First-principles data

Calculations on MgZnO₂ [P3m1] with TPSS (remark: doubtful: it includes the strain energy of another functional's geometry) yield an E_f of -2.07 eV atom⁻¹.
Calculations on a (001)-oriented surface of manganese monosulfide [Fm-3m] (7.4 Å thick film) with LDA (VWN) (remark: not the ground state) yield a magnetization M of 2.22 μB/atom.
Calculations on Hf2Se3Te [Cm] with PBE+D3(BJ) yield an E_f of -1.20 eV atom⁻¹.
With PW91, we obtain for a Te dopant on a Sb site (next to 1 Ga and 3 In) in In₂GaAsSb₂ [P3m1] (1/12 substitution) (remark: doubtful: it includes the strain energy of another functional's geometry) a ΔE_sub of -0.21 eV.
With DFT-r2SCAN, we obtain for a (11-20)-oriented surface of CuPt-ordered In₂AsSb (8.9 Å thick film) an electron affinity χ of 3.90 eV.
Calculations on a B dopant on a Ge site (site 10 of 11) in SnGe₁₁ [P3m1] (1/44 substitution) with DFT-PBE (remark: doubtful) yield a ΔE_sub of 1.34 eV.
With PBE+D3(BJ), we obtain for a 2D form of W₂S₃Se [Pmn2₁] (2L) (remark: doubtful) an ionization energy of 4.75 eV.
Calculations on a B dopant on a C site (site 2 of 5) in GeSi₅C₅Sn [P3m1] (doped with 20% boron) with DFT-PBEsol yield a density of states N(E) averaged over approximately E_F ± 0.4 eV of 0.162 states/eV per atom.
Calculations on a (11-20)-oriented surface of Na₂HCl [R-3m] (5.6 Å thick film) with DFT-PBE yield a calculated lowest direct band-gap energy E_dir of 3.044 eV.
Calculations on neutral H in an interstitial position in MgCdZnO₃ [Imm2] (30-atom supercell, referenced to the pure elements) with DFT (LDA) (remark: doubtful: it includes the strain energy of another functional's geometry) yield an E_form of 0.03 eV.
With revPBE, we obtain for an As dopant on a Si site in cubic trivanadium silicide (doped with 25% arsenic) (remark: doubtful) a density of states N(E) averaged over approximately E_F ± 0.4 eV of 1.072 states/eV per atom.
Calculations on a (001)-oriented surface of Cu₄TiS₄ [I-42m] (5.2 Å thick film) with PET-OMAD-S+D3(BJ) (machine-learned potential) yield a surface energy γ of 0.88 J/m^2.
Calculations on a Sb dopant on a Ge site in SiGe [Imm2] (+1.2% (110) epitaxial strain, dopant fraction 1/16) with DFT-PBEsol yield a unit-cell parameter a of 3.927 Å, a cell length b of 3.963 Å, a lattice parameter c of 5.604 Å, a mean dopant–neighbour distance over the 4 closest atoms of 2.583 Å and a relative change in volume per atom of 0.357 %.
With DFT-PBE, we obtain for a (100)-oriented surface of alpha-cristobalite silicon dioxide [P4₁2₁2] (5.1 Å thick film) an average nearest-neighbour interatomic distance of 1.637 Å, a vertical distance between the film's topmost and bottommost nuclei of 2.133 Å and a shortest interatomic contact of 1.623 Å.
With DFT-PBE, we obtain for a (11-20)-oriented surface of γ-molybdenum monocarbide (4.4 Å thick film) a WF of 4.21 eV. Experiment gives MoC (phase not stated) a work function of 3.8 eV.
With PBE+D4, we obtain for GaAl₃PAs₃ [Amm2] an E_f of -0.44 eV atom⁻¹.
With DFT (LDA), we obtain for TiTaWMo [Cmm2] an E_f of -0.08 eV atom⁻¹.
With GFN1-xTB (tight binding), we obtain for Ga substituting for Si (site 1 of 7) in 21R-SiC [R3m] (4.76% Ga) a calculated largest energy gap near the Fermi level of 1.983 eV and a calculated HOMO-LUMO gap of 0.000 eV. In the lab, undoped SiC (21R, R3m) shows a band gap of 2.85 eV (4 K).
Calculations on a (10-10)-oriented surface of wurtzite indium(III) arsenide [P6₃mc] (7.5 Å thick film) with PBE0+D3(BJ) yield a calculated lowest direct band-gap energy E_dir of 2.093 eV. Experimentally, InAs (wurtzite, P63mc) has a band gap of 0.44 eV (nanostructure, 300 K, polarized photocurrent spectroscopy).
With DFT-PBE, we obtain for a (11-20)-oriented surface of AlB2-type CaGa₂ [P6/mmm] (4.3 Å thick film) a calculated energy gap of 0.00 eV.
Calculations on ZnInAlO4 [R3m] with HSE03 yield a calculated energy gap of 3.22 eV.
Calculations on Sn₂BiSb₃Te₈ [Pm] with r²SCAN+rVV10 (remark: doubtful: it includes the strain energy of another functional's geometry) yield an E_f of -0.20 eV atom⁻¹.
With DFT (LDA), we obtain for an Al dopant on a Ni site in CoNiIn₂ [P4/mmm] (doped with 25% aluminum) a unit-cell parameter a of 3.159 Å, a lattice parameter c of 5.971 Å, a mean dopant–neighbour distance over the 8 closest atoms of 2.759 Å and a relative change in volume per atom of 4.211 %.
With PET-OMat-S (machine-learned potential), we obtain for Cs₂HfTiBr₆ [P-3m1] a θ_D from elastic constants of 127.4 K.
With DFT-r2SCAN, we obtain for a neutral As-on-P antisite in CaFe₂PAs [I4mm] (periodic cell with 25 atoms) a density of states N(E) averaged over approximately E_F ± 0.4 eV of 0.501 states/eV per atom.
Calculations on a (100)-oriented surface of Co₂NiSi₆ [I4/mmm] (7.6 Å thick film) with DFT-PBE yield a surface energy γ of 1.59 J/m^2.
With MACE-MPA-0+D3(BJ) (machine-learned potential), we obtain for a (100)-oriented surface of zirconium silicon selenide [P4/nmm] (12.6 Å thick film) a surface energy γ of 1.86 J/m^2.
Calculations on a (001)-oriented surface of anatase hafnium dioxide (13.1 Å thick film) with DFT-PBEsol yield an electron affinity χ of 2.31 eV. Experiment gives HfO2 (phase not stated) an electron affinity of 2.7 eV.
With DFT-PBEsol, we obtain for ScInAlN₃ [P3m1] a C13 of 99.82 GPa, a C33 of 439.1 GPa, a C44 of 112.4 GPa, a VRH Poisson's ratio of 0.251, a longitudinal sound velocity v_l (polycrystalline) of 8.044 km s⁻¹ and a v_t (polycrystal) of 4.639 km s⁻¹.
With DFT-r2SCAN, we obtain for a neutral W vacancy in 2H-tungsten disulphide [P6₃/mmc] (S-rich limit, 24-atom supercell) (remark: doubtful: it includes the strain energy of another functional's geometry) an E_form of 3.83 eV.
Calculations on SnGeSi₁₀ [Cm] with GFN1-xTB (tight binding) yield an atomic volume of 22.8 Å^3/atom.
Calculations on a (001)-oriented surface of α-magnesium dihydride [P4₂/mnm] (18.0 Å thick film) with DFT-HSE06 yield a calculated lowest direct band-gap energy E_dir of 4.999 eV.